Compound, Symmetry, Case, Functional, Result, measured
GaAl5P5As, Cm, -2% biaxial strain in the (001) plane, HSE06, calculated lowest direct bandgap 2.269 eV, -
Pb4Ta2O9, P63/m, -, SG4, calculated lowest direct bandgap 2.777 eV, -
Cs4TlCl5, I4, -, HSE06, calculated lowest direct bandgap 5.260 eV, -
Y3InS6, R3, -, HSE06, calculated lowest direct bandgap 3.078 eV, -
CsCl-type strontium telluride, Pm-3m, -, GW (G₀W₀@r2SCAN), calculated lowest direct bandgap 1.558 eV, SrTe (Fm-3m): smallest direct gap 3.6 eV (optical spectroscopy)
Be4Te3O, P-43m, -, r2SCAN+D4, calculated lowest direct bandgap 0.180 eV, -
GeBiO2I, I4mm, -, HSE06, calculated lowest direct bandgap 3.190 eV; median energy of optical transitions 6.218 eV, -
ZrRhBi, F-43m, -2% biaxial strain in the (001) plane, HSE06, calculated lowest direct bandgap 1.802 eV, -
indium sulfide, C2/m, +2% biaxial strain in the (001) plane, HSE06, calculated lowest direct bandgap 1.860 eV, "unstrained In2S3 (β, tetragonal, spinel type, I41/amd): smallest direct gap 2.03 eV"
RbLiH2Cl4, I422, -, r2SCAN, calculated lowest direct bandgap 5.572 eV, -
BeAu2SiTe4, I-4, on the lattice of BeAg2SiTe4, r2SCAN, calculated lowest direct bandgap 0.428 eV, -
Ca6TiS8, Fm-3m, -, HSE06, calculated lowest direct bandgap 2.526 eV, -
SnGe7Si4, P1, +0.8% biaxial strain in the (001) plane, BEEF-vdW, calculated lowest direct bandgap 0.190 eV, -
litharge (lead(II) oxide), -, "+1.6% uniaxial strain along [100], other dimensions held", CAM-B3LYP, calculated lowest direct bandgap 5.904 eV, "unstrained PbO (P4/nmm): smallest direct gap 2.84 eV (300 K, optical absorption)"
CsKPdO2, C2/m, on the lattice of KRbPdO2, M08-HX, calculated lowest direct bandgap 6.833 eV, -
potassium tetrathiophosphate, I-43m, -, HSE06, calculated lowest direct bandgap 3.893 eV, -
hexagonal boron nitride, -, -, evGW@r2SCAN, calculated lowest direct bandgap 7.205 eV, "BN (hexagonal (layered), P63/mmc): smallest direct gap 6.42 eV (film, 300 K, photocurrent excitation spectroscopy)"
anti-La2O3-type Mg3Sb2, -, +1.5% uniaxial strain along [0001], PBE0, calculated lowest direct bandgap 2.391 eV, -
MgB2GeN4, I-42m, -2.4% uniaxial strain along [100], HISS, calculated lowest direct bandgap 5.266 eV, -
zinc blende boron phosphide, -, -3.6% biaxial strain in the (111) plane, HSE06, calculated lowest direct bandgap 3.698 eV, "BP (F-43m): smallest direct gap 4.25 eV (film, photo- and electroreflectance)"
Mg2HgZnSe4, P-4m2, -, DD-RSH-CAM, calculated lowest direct bandgap 2.539 eV, -
lead diselenide, I4/mcm, -, HSE12s, calculated lowest direct bandgap 0.769 eV, -
RaS2, C2/c, +0.8% biaxial strain in the (001) plane, HSE06, calculated lowest direct bandgap 2.903 eV; elastic strain energy 0.604 meV atom⁻¹; average in-plane stress (tensile positive) 0.382 GPa, -
AgGaSe2O8, C2/m, -, DD-PBE0, calculated lowest direct bandgap 4.593 eV, -
pyrite-type germanium dioxide, -, -, revM11, calculated lowest direct bandgap 8.830 eV, "GeO2 (rutile, P42/mnm): band gap 4.68 eV"
Li2Sc2STe3, C2, on the lattice of Li2In2STe3, HSE06, calculated lowest direct bandgap 2.765 eV, -
KZnAs, P63/mmc, -, r2SCANh, calculated lowest direct bandgap 1.369 eV, -
NaInSiF6, P312, -, HSE06, calculated lowest direct bandgap 5.465 eV, -
germanium monohydride, R-3m, -, MS0, calculated lowest direct bandgap 1.486 eV, -
cubic calcium metasilicate perovskite, Pm-3m, +4.5% biaxial strain in the (110) plane, B1WC, calculated lowest direct bandgap 5.317 eV; elastic strain energy 57.79 meV atom⁻¹; average in-plane stress (tensile positive) 21.47 GPa, -
K2CuBi, Cmcm, -, r2SCAN50+SOC, calculated lowest direct bandgap 3.106 eV, -
Cd2Zn3S2Se3, Imm2, -0.75% uniaxial strain along [010], DD-PBE0, calculated lowest direct bandgap 2.055 eV, -